Simulation summary

At the r²SCAN level, the (21$\bar{2}$) surface of Fe$_{7}$Mn$_{6}$ [P$\bar{1}$] shows an electron work function of 4.4 eV.

According to r²SCAN, the (111) surface of cerium hexaboride (CeB$_{6}$) [Pm$\bar{3}$m] has an electron work function of 4.0 eV. Experimentally, it has a work function of 2.71 eV (single crystal, (111) face, thermionic emission).

At the r²SCAN+rVV10 level, the (100) surface of GdFeO3-type lanthanum titanium trioxide shows an electron work function of 2.9 eV.

According to r²SCAN, the (111) surface of β-WB [Cmcm] has an electron work function of 4.8 eV.

At the r²SCAN level, the (100) surface of Fe2Pd6Cu [Fmmm] shows an electron work function of 4.8 eV.

At the r²SCAN+rVV10 level, the (11$\bar{2}$3) surface of Ni$_{3}$Mg$_{2}$Si Laves phase (spin polarisation off) shows an electron work function of 4.3 eV.

At the RPBE level, the (110) surface of SnPd$_{5}$ [Cmme] shows an electron work function of 4.7 eV.

According to r²SCAN, the (111) surface of CaFe2O4-type Ru$_{2}$NaO$_{4}$ has an electron work function of 4.6 eV.

According to r²SCAN, the (210) surface of ThPd [Pnma] has an electron work function of 3.3 eV.

At the r²SCAN level, the (02$\bar{2}$1) surface of Hf$_{7}$N [R$\bar{3}$] shows an electron work function of 3.4 eV.

At the r²SCAN level, the (311) surface of Ir$_{2}$W [Cmcm] shows an electron work function of 5.1 eV.

At the r²SCAN level, the (11$\bar{2}$1) surface of Ga$_{3}$Cu$_{2}$La [P6/mmm] shows an electron work function of 4.0 eV.